Sn$_{3}$Ge$_{2}$Si$_{3}$ [Cm] / DFT (LDA) / volume: 24.8 Å³ per atom
Mg2NbO3 [C2/m] / DFT (r2SCAN) / volume: 10.0 Å³ per atom
Si$_{4}$C$_{3}$Ge [I$\bar{4}$2m], uniaxial strain ε = +0.5% along [110] / PET-OMat-S (machine-learned potential) / volume: 12.8 Å³ per atom
Zn$_{3}$SSe$_{2}$ [P3m1] / DFT (LDA) / volume: 20.7 Å³ per atom
HgSnF$_{6}$ (mercury tin fluoride) [R$\bar{3}$] / DFT (LDA) / volume: 13.7 Å³ per atom
Ag$_{2}$CdSiS$_{4}$ [I$\bar{4}$2m] / DFT (r2SCAN) / volume: 22.3 Å³ per atom
HgSO$_{4}$ [Pmn2$_{1}$] / DFT (r2SCAN) / volume: 12.8 Å³ per atom; vs experiment: volume 12.59 Å³/atom (diffraction)
Ag$_{3}$AsS$_{4}$ [I$\bar{4}$2m] / DFT (LDA) / volume: 21.2 Å³ per atom; vs experiment: Ag3AsS4 (Pmn21): volume 22.33 Å³/atom (diffraction)